First-principles data

formula	symmetry	system	method	remark	result	measured
corundum V2O3	R-3c	-1% biaxial strain in the (10-10) plane	optB88-vdW+U	-	electronic DOS in a window of about ±0.2 eV centered on the Fermi energy 0.151 states/eV per atom; spin polarisation of the electronic states near the Fermi level 100 %; highest spin moment of any atom 1.922 μ_B	unstrained V2O3 (R-3c): ordered moment = 1.2 μB (for V)
orthorhombic TaRuAgCu	Pmmm, no. 47	-	GGA-PBEsol	-	lowest Γ-point phonon frequency excluding acoustic modes (imaginary reported as negative) 108.0 cm^-1	-
orthorhombic Rb2V2Br5Cl	Amm2, no. 38	-	r²SCAN	not the ground state	net magnetization 0.6 μ_B/atom	-
rhombohedral Ti2GaP	R-3m, no. 166	-	GGA-PBEsol	-	Debye characteristic temperature from elastic data 381.8 K	-
trigonal V2Fe	P-3m1, no. 164	at 5 gigapascals	DFT-LDA	-	electronic DOS in a window of about ±0.2 eV centered on the Fermi energy 0.596 states/eV per atom	-
hexagonal NaAlSi	P-6m2, no. 187	-	AM05	-	cell volume per atom 24 Å³ per atom	NaAlSi (P4/nmm): volume = 21.03 Å³/atom (diffraction)
MoIr3	P63/mmc	+2.4% biaxial strain in the (11-20) plane	GGA-PBEsol	-	lowest Γ-point phonon frequency excluding acoustic modes (imaginary reported as negative) 96.40 cm^-1	-
tetragonal Nb2Si	I4/mcm, no. 140	-	GGA-PBEsol	-	cell volume per atom 16 Å³ per atom	-
tetragonal SrCuIn3	I4mm, no. 107	-	r²SCAN	-	theoretical energy gap 0.0 eV	-
monoclinic Cs2KCo3Se6	C2/m, no. 12	(100) biaxial strain, ε = +1.2%	r²SCAN	-	lowest Γ-point phonon frequency excluding acoustic modes (imaginary reported as negative) 48.12 cm^-1	-
MgHfNiPd	Cmm2	-	HSE	-	cell volume per atom 17 Å³ per atom	-
In2Ga3AlP6	P-4m2	on the lattice of In2Ga3AlAs6	HSE	-	theoretical minimum direct band gap 1.398 eV	-
monoclinic InGaBAlP4	Pm, no. 6	-2.4% uniaxial strain parallel to [001]	MACE-MPA-0 (machine-learned potential)	-	lowest Γ-point phonon frequency excluding acoustic modes (imaginary reported as negative) 68.15 cm^-1	-
tetragonal calcium chloride	-	-	PET-MAD-S 1.6 (machine-learned potential)	-	formation energy from the elements -2.7 eV per atom	CaCl2 (Pnnm): formation enthalpy = -795.8 kJ/mol, or -2.749 eV/atom
hexagonal Ti2Sn	P6_3/mmc, no. 194	(0001) biaxial strain, ε = +1.5%	PET-OMat-S (machine-learned potential)	-	strain energy per atom 7.155 meV per atom; average in-plane normal stress (+ tensile, − compressive) 3.977 GPa	-
triclinic ZnLuGaSe2STe	P1, no. 1	-	GGA-PBEsol	-	formation energy from the elements -0.8 eV per atom	-